Within revPBE+D3, alpha-V2O5 (space group Pmmn) is found to have a theoretical E_g of 1.88 eV. In the lab, V2O5 (Pmmn) shows an optical gap of 2.35 eV (layered bulk V2O5, optical measurement from earlier literature). Bi6Cu3S10I (space group Pnma, #62) was studied in HSE06, corrected for spin-orbit coupling, where its theoretical E_g equals 1.08 eV. Within HSEsol, M-type hexaferrite BaFe12O19 is found to have a theoretical E_g of 2.57 eV. O'3-NaNiO2 (space group C2/m) was studied in revPBE, where its theoretical E_g equals 0.25 eV. Within r²SCANh, cryolite (Na3AlF6) is found to have a theoretical E_g of 9.11 eV. Within hybrid DFT (HSE06), Sm4GaSbS9 (space group Aea2) (on the r2SCAN structure) (remark: 4f levels left out) is found to have a theoretical E_g of 3.05 eV. In the lab, it shows a band gap of 2.23 eV (orthorhombic). Ga4SnSe7 (space group Pc, #7) was studied in r²SCANh, where its theoretical E_g equals 2.64 eV. Experimentally, it has a band gap of 2.55 eV (monoclinic, single crystal). Ca10Ge16B6O51 (space group Pba2, #32) (with r2SCAN cell and atomic positions) was studied in G₀W₀@r²SCAN, where its theoretical E_g equals 6.13 eV. CeMoO4Cl (space group Pc, #7) was studied in SCAN, where its theoretical E_g equals 0.44 eV. tetragonal CsAuI3 perovskite (geometry from r2SCAN plus rVV10 nonlocal correlation) was studied in CAM-B3LYP, where its theoretical E_g equals 2.70 eV. As measured, CsAuI3 (I4/mmm) has a band gap of 1.06 eV (powder, optical absorption edge). Within r²SCAN+D4, ErVO4 (space group I41/amd, #141) (remark: 4f levels left out) is found to have a theoretical E_g of 3.34 eV. Within r²SCAN0, Li2WO3(TeO3) (space group P21/c, #14) (with r2SCAN cell and atomic positions) is found to have a theoretical E_g of 5.92 eV. Within r²SCAN0, Rb(H2SeO3)(HSeO3) (space group P212121, #19) (with r2SCAN cell and atomic positions) is found to have a theoretical E_g of 6.63 eV. As measured, it has an optical gap of 4.84 eV (single crystal, 293 K, optical absorption edge). Pb3BiV3O12 (space group Cc, #9) (with r2SCAN cell and atomic positions) was studied in DD-RSH-CAM with spin-orbit coupling, where its theoretical E_g equals 4.41 eV. Within r²SCANh, chalcopyrite CdGeAs2 (geometry from r2SCAN plus rVV10 nonlocal correlation) is found to have a theoretical E_g of 0.60 eV. Experiment gives it a band gap of 0.53 eV. Ba2GaSe4 (space group P21/c, #14) was studied in HSE06+D3, where its theoretical E_g equals 1.90 eV. Experimentally, it has a band gap of 1.63 eV (UV/vis/NIR diffuse reflectance). Within DD-r²SCANH with spin-orbit coupling, Cs2HgSe2 (space group Pbam, #55) (geometry from r2SCAN plus rVV10 nonlocal correlation) is found to have a theoretical E_g of 3.67 eV. In the lab, it shows a band gap of 2.9 eV (powder, diffuse reflectance). Within MS2, thiospinel CuV2S4 is found to have a theoretical E_g of 0.00 eV. Experimentally, it has a band gap of 0 eV (spinel, a metal, no gap). Bi2Ga4O9 (space group Pbam) was studied in r²SCAN0, where its theoretical E_g equals 5.33 eV. When it is measured, the band gap is 2.75 eV (powder). Ca3Cr2Si3O12 (space group Ia-3d, #230) was studied in DFT-PBE, where its theoretical E_g equals 2.28 eV. Within G₀W₀@HSE06, RbSn2Br5 (space group I4/mcm, #140) (geometry from r2SCAN plus rVV10 nonlocal correlation) is found to have a theoretical E_g of 4.09 eV. In experiments on RbSn2Br5 (I4/mcm), the optical gap is 3.08 eV (powder, 295 K, diffuse reflectance). Within G₀W₀@HSE06 with spin-orbit coupling, orthorhombic LaFeO3 (space group Pnma, #62) (structure from r2SCAN with a Hubbard U correction) is found to have a theoretical E_g of 4.26 eV. Within r²SCAN0, rhombohedral SbI3 is found to have a theoretical E_g of 3.81 eV. Measurements on it find a band gap of 2.1 eV (single crystal, 295 K, optical absorption). Ca12Al14O33 (space group I-4) was studied in hybrid DFT (HSE06), where its theoretical E_g equals 3.24 eV. Experiment gives Ca12Al14O33 (I-43d) a band gap of 7.0 eV (stoichiometric insulating C12A7, approximate). Cd12Ge17B8O58 (space group P-4) (on the r2SCAN structure) was studied in hybrid DFT (HSE06), where its theoretical E_g equals 3.79 eV. Experimentally, Cd12Ge17B8O58 (phase not stated) has a band gap of 4.27 eV (powder). ZrW2O8 (space group P213, #198) (with r2SCAN cell and atomic positions) was studied in r²SCAN0, where its theoretical E_g equals 6.29 eV. Measurements on it find a band gap of 4.0 eV (powder). Within AM05, sylvanite (AgAuTe4) is found to have a theoretical E_g of 0.00 eV. Measurements on it find a band gap of 0 eV (metallic, no gap). Within an optimally tuned hybrid with spin-orbit coupling, tetragonal BaTiO3 (with r2SCAN cell and atomic positions) is found to have a theoretical E_g of 3.53 eV. As measured, it has a band gap of 3.22 eV (perovskite). Within AM05, Na2WO4 (space group Fd-3m) is found to have a theoretical E_g of 5.06 eV. Within G₀W₀@r²SCAN, Ag5IO6 (space group R-3c, #167) (with r2SCAN cell and atomic positions) is found to have a theoretical E_g of 1.20 eV. Measurements on Ag5IO6 (R-3c) find a band gap of 1.4 eV (optical). Bi3O4Cl (space group C2/c, #15) (with r2SCAN cell and atomic positions) was studied in PBEsol with ACBN0's U's, where its theoretical E_g equals 3.24 eV. In the lab, Bi3O4Cl (C2/c) shows an optical gap of 2.79 eV (at an unstated temperature, on a powder). Within DD-r²SCANH with spin-orbit coupling, InF3 (space group R-3c, #167) (with r2SCAN cell and atomic positions) is found to have a theoretical E_g of 9.85 eV. Experiment gives it a band gap of 8.2 eV.